Computed values

crystal; space group; system; method; result; experimental value
LaNiSb2; P4/nmm, No. 129; +0.5% biaxial strain parallel to (110); r²SCAN; "unit-cell parameter a 4.425 angstrom; unit-cell parameter c 10.13 angstrom; mass per unit volume 7.385 g/cm³; average nearest-neighbor distance 2.875 angstrom; minimum first-shell distance around La 3.305 angstrom; distance from lanthanum to the furthest atom in its first coordination sphere 3.703 angstrom"; -
BaAuAs; P-6m2, No. 187; -; r²SCAN; "unit-cell parameter a 4.549 angstrom; unit-cell parameter c 4.619 angstrom; mass per unit volume 8.208 g/cm³; average nearest-neighbor distance 2.917 angstrom; average distance from Au to its 3 nearest neighbors 2.627 angstrom"; -
BaPbO3; Imma; -; PBEsol; "unit-cell parameter a 6.022 angstrom; lattice constant b 8.513 angstrom; unit-cell parameter c 6.112 angstrom; mass per unit volume 8.322 g/cm³; average nearest-neighbor distance 2.270 angstrom; average distance from Pb to its 6 nearest neighbors 2.176 angstrom"; "a = 6.007, b = 8.476, c = 6.063 Å (diffraction, on the paper's own axes); BaPbO3 (perovskite type): density 8.352 g/cm³ (X-ray cell volume)"
V2S5; P2_1/m, No. 11; -; r²SCAN+D3(BJ); "unit-cell parameter a 7.517 angstrom; lattice constant b 4.464 angstrom; unit-cell parameter c 8.391 angstrom; mass per unit volume 3.094 g/cm³; average nearest-neighbor distance 2.150 angstrom; conventional unit-cell parameter β 92.04 degrees"; V2S5 (phase not stated): density 3 g/cm³ (288 to 298 K)
Ga2Te5; I4/m, No. 87; -; r²SCAN; "unit-cell parameter a 8.139 angstrom; unit-cell parameter c 6.917 angstrom; mass per unit volume 5.635 g/cm³; average nearest-neighbor distance 2.707 angstrom; minimum first-shell distance around Ga 2.652 angstrom; distance from gallium to the furthest atom in its first coordination sphere 2.652 angstrom"; a = 7.913, c = 6.848 Å (X-ray diffraction), density 5.85 g/cm³ (tetragonal, single crystal, directly measured density)
CaCu2Zn2; I4/mmm, No. 139; -; r²SCAN; "unit-cell parameter a 4.045 angstrom; unit-cell parameter c 10.53 angstrom; mass per unit volume 5.742 g/cm³; average nearest-neighbor distance 2.568 angstrom"; -
Pt10SiGe; P-1; -; r²SCAN; "unit-cell parameter a 4.877 angstrom; lattice constant b 5.506 angstrom; unit-cell parameter c 7.391 angstrom; mass per unit volume 18.41 g/cm³; average nearest-neighbor distance 2.447 angstrom"; -
Li3MoO3F3; R3, No. 146; pressure: 3 GPa; r²SCAN; "unit-cell parameter a 4.973 angstrom; unit-cell parameter c 13.68 angstrom; mass per unit volume 3.771 g/cm³; average nearest-neighbor distance 1.864 angstrom; minimum first-shell distance around Mo 1.742 angstrom; distance from molybdenum to the furthest atom in its first coordination sphere 1.742 angstrom"; -
Zr4CN3; R-3m, No. 166; pressure: 6 GPa; r²SCAN; "unit-cell parameter a 3.243 angstrom; unit-cell parameter c 31.75 angstrom; mass per unit volume 7.218 g/cm³; average nearest-neighbor distance 2.282 angstrom; minimum first-shell distance around C 2.288 angstrom; distance from carbon to the furthest atom in its first coordination sphere 2.288 angstrom"; -
PdAg5; Cmmm, No. 65; +2.4% biaxial strain parallel to (100); r²SCAN; "unit-cell parameter a 3.959 angstrom; lattice constant b 12.40 angstrom; unit-cell parameter c 4.163 angstrom; mass per unit volume 10.49 g/cm³; average nearest-neighbor distance 2.846 angstrom; minimum first-shell distance around Pd 2.848 angstrom"; -
ScAl3; R-3m, No. 166; -; r²SCAN; "unit-cell parameter a 5.768 angstrom; unit-cell parameter c 7.101 angstrom; mass per unit volume 3.066 g/cm³; average nearest-neighbor distance 2.884 angstrom; average distance from Sc to its 12 nearest neighbors 2.889 angstrom"; ScAl3 (Pm-3m): density 3.032 g/cm³ (X-ray density)
SnGe6Si; P3m1, No. 156; pressure: 1.5 GPa; r²SCAN; "unit-cell parameter a 4.036 angstrom; unit-cell parameter c 13.26 angstrom; mass per unit volume 5.170 g/cm³; average nearest-neighbor distance 2.455 angstrom; minimum first-shell distance around Sn 2.547 angstrom; distance from tin to the furthest atom in its first coordination sphere 2.592 angstrom"; -
NaSrP; R-3m, No. 166; -; r²SCAN; "unit-cell parameter a 4.901 angstrom; unit-cell parameter c 25.87 angstrom; mass per unit volume 2.621 g/cm³; average nearest-neighbor distance 2.959 angstrom"; -
La4Ni2Zn2BC; I4/mmm, No. 139; -; PBEsol; "unit-cell parameter a 7.525 angstrom; unit-cell parameter c 7.408 angstrom; mass per unit volume 6.545 g/cm³; average nearest-neighbor distance 2.426 angstrom"; -
Y4Au3Li; P4/mmm, No. 123; -; r²SCAN; "unit-cell parameter a 3.629 angstrom; unit-cell parameter c 14.43 angstrom; mass per unit volume 8.331 g/cm³; average nearest-neighbor distance 3.080 angstrom; minimum first-shell distance around Li 3.241 angstrom; distance from lithium to the furthest atom in its first coordination sphere 3.629 angstrom"; -
RuRhAl2; P4/mmm, No. 123; -; r²SCAN; "unit-cell parameter a 4.203 angstrom; unit-cell parameter c 2.988 angstrom; mass per unit volume 8.115 g/cm³; average nearest-neighbor distance 2.578 angstrom"; -